Simulation summary

Calculations on AcInLa$_{2}$ [P4/mmm] with anisotropic Eliashberg theory in PBEsol yield a T$_{c}$ (aniso. Eliashberg) of 8.6 K.

Calculations on BaNi$_{2}$Si [Pmmn] with anisotropic Eliashberg theory in PBEsol yield a T$_{c}$ (aniso. Eliashberg) of 0.0 K.

Calculations on Sc$_{2}$Tc [I4/mmm] with anisotropic Eliashberg theory in PBEsol yield a T$_{c}$ (aniso. Eliashberg) of 5.6 K.

Calculations on F$_{2}$Nb$_{4}$O$_{5}$Rb$_{2}$ [I4/mmm] with anisotropic Eliashberg theory in PBEsol yield a T$_{c}$ (aniso. Eliashberg) of 0.0 K.

With anisotropic Eliashberg theory in PBEsol, we obtain for LaRu2P2 [I4/mmm] a T$_{c}$ (aniso. Eliashberg) of 4.1 K. In experiments on it, the superconducting temperature is 4.4 K (single crystal, onset, electrical resistivity).

Calculations on H$_{2}$NSc$_{2}$ [P-3m1] with anisotropic Eliashberg theory in PBEsol yield a T$_{c}$ (aniso. Eliashberg) of 0.0 K.

With anisotropic Eliashberg theory in PBEsol, we obtain for Ge$_{2}$Y [Cmcm] a T$_{c}$ (aniso. Eliashberg) of 2.8 K. Measurements on Ge2Y (phase not stated) find a superconducting temperature of 3.8 K.

Calculations on BaPtSb [P6$_{3}$/mmc] with anisotropic Eliashberg theory in PBEsol yield a T$_{c}$ (aniso. Eliashberg) of 4.0 K. Experiment gives BaPtSb (P-6m2) a superconducting temperature of 1.64 K (by heat capacity, on single crystals).